Simulation summary

spinel Ni2GeO4 (-1% equibiaxial strain in (001)) was studied in r2SCAN+rVV10, where its maximum spin magnetic moment on a single atom equals 1.672 μ_B, its strain-induced change in total energy equals 2.070 meV atom⁻¹ and its mean in-plane stress σ∥ (positive = tensile) equals -3.415 GPa. Measurements on unstrained Ni2GeO4 (cubic, Fd-3m) find an ordered moment of 2.2 μB (for Ni, 4.2 K). ZrVI6 in P-31m was studied in rVV10 (remark: not the ground state), where its maximum spin magnetic moment on a single atom equals 2.514 μ_B. Within rSCAN, SnMnNa2Cl6 in #146 is found to have a maximum spin magnetic moment on a single atom of 4.533 μ_B. Within MS-PBEl, CrAsSiO in #129 is found to have a maximum spin magnetic moment on a single atom of 3.501 μ_B. MoCs2OI5 in #107 was studied in SCAN0 (remark: not the ground state), where its maximum spin magnetic moment on a single atom equals 0.939 μ_B. SnCoF6 in #148 was studied in r2SCAN, where its maximum spin magnetic moment on a single atom equals 2.708 μ_B. Within PBEsol+SOC, MnPdO4 in P-1 is found to have a maximum spin magnetic moment on a single atom of 2.676 μ_B and a maximum absolute site-resolved orbital moment m_orb of 0.016 μ_B. Within RS-DDH, CuSiO3 in Pmma (+1% biaxial strain in the (001) plane, other dimensions held) (remark: not the ground state) is found to have a maximum spin magnetic moment on a single atom of 0.780 μ_B. Within HSE06, CrCo2S4 in #111 (remark: doubtful) is found to have a maximum spin magnetic moment on a single atom of 2.275 μ_B. TaFeO4 in #119 (-3.6% (001) biaxial strain, out-of-plane dimension fixed) was studied in PBEsol (remark: doubtful: the result may have an error that comes from the set-up or the analysis), where its maximum spin magnetic moment on a single atom equals 3.410 μ_B. As measured, unstrained TaFeO4 (P42/mnm) has an ordered moment of 2.96 μB (for Fe, 77 K). Within HSE12, 1T-VS2 is found to have a maximum spin magnetic moment on a single atom of 1.184 μ_B. Within HSE03, ZrVS3Te in #156 is found to have a maximum spin magnetic moment on a single atom of 1.696 μ_B. Ca2VO4 in Fd-3m was studied in r2SCAN+D3(BJ)-ATM, where its maximum spin magnetic moment on a single atom equals 0.835 μ_B. Within r2SCAN, VNaI3 in #194 (remark: not the ground state) is found to have a maximum spin magnetic moment on a single atom of 2.784 μ_B. Mn2Fr2BrCl5 in #38 was studied in PBEsol+SOC (remark: not the ground state), where its maximum spin magnetic moment on a single atom equals 4.420 μ_B and its maximum absolute site-resolved orbital moment m_orb equals 0.005 μ_B. NiSnO2 in P63/mmc was studied in PBEsol (remark: not the ground state; doubtful: two programs disagree under PBEsol), where its maximum spin magnetic moment on a single atom equals 0.919 μ_B. Within r2SCAN+D3(BJ)+SOC, alpha-oxygen (O) (at 4.5 GPa) is found to have a maximum spin magnetic moment on a single atom of 0.831 μ_B and a maximum absolute site-resolved orbital moment m_orb of 0.001 μ_B. TiSrF5 in #15 (at 1.5 GPa) was studied in PBEsol, where its maximum spin magnetic moment on a single atom equals 0.732 μ_B. FrFeF6 in R-3 (on the lattice of FrOsF6) was studied in SCAN+rVV10, where its maximum spin magnetic moment on a single atom equals 2.384 μ_B. Within r2SCAN, CaZn3V2O8 in R-3m is found to have a maximum spin magnetic moment on a single atom of 0.864 μ_B and a ΔE_mix vs. Fd-3m Ca2VO4 and Fd-3m Zn2VO4 of 21.92 meV atom⁻¹. Within PBEsol+SOC, RuDySi3 in #107 is found to have a maximum spin magnetic moment on a single atom of 4.558 μ_B and a maximum absolute site-resolved orbital moment m_orb of 3.016 μ_B. Within LDA, α-AuO2F6 (at 1 GPa) is found to have a maximum spin magnetic moment on a single atom of 0.425 μ_B. NaMnCl3 in R-3 (-3% biaxial strain in the (11-20) plane) was studied in optB86b-vdW, where its maximum spin magnetic moment on a single atom equals 4.430 μ_B. Within LDA, NaCrTiS4 in Cm (at 10 GPa) is found to have a maximum spin magnetic moment on a single atom of 2.429 μ_B. wolframite-type WNiO4 was studied in PBEsol (remark: not the ground state), where its maximum spin magnetic moment on a single atom equals 1.528 μ_B. Experiment gives WNiO4 (P2/c) an ordered moment of 2.25 μB (single crystal, for Ni, single-crystal neutron diffraction). Within PBEsol, RuSrTeO6 in #149 (at 20 GPa) is found to have a maximum spin magnetic moment on a single atom of 1.178 μ_B. Eu3MgSe2Te2 in R3m was studied in PBEsol+U, where its maximum spin magnetic moment on a single atom equals 6.739 μ_B. ZrNb2ReS8 in P3m1 (+1.6% biaxial strain in the (0001) plane, other dimensions held) was studied in vdW-DF (remark: doubtful: a missing or small moment may come from starting with too little spin, or none), where its maximum spin magnetic moment on a single atom equals 0.006 μ_B. Within r2SCAN+SOC, RuScCa2O6 in #225 (remark: not the ground state) is found to have a maximum spin magnetic moment on a single atom of 2.043 μ_B and a maximum absolute site-resolved orbital moment m_orb of 0.021 μ_B. Within r2SCAN, MgMn3SeTe3 in C2 is found to have a maximum spin magnetic moment on a single atom of 4.476 μ_B. Ga2MnS2O2 in #5 was studied in r2SCAN+SOC (remark: not the ground state), where its maximum spin magnetic moment on a single atom equals 4.467 μ_B and its maximum absolute site-resolved orbital moment m_orb equals 0.000 μ_B. Within r2SCAN0, MnCaTe2O8 in #12 is found to have a maximum spin magnetic moment on a single atom of 2.749 μ_B.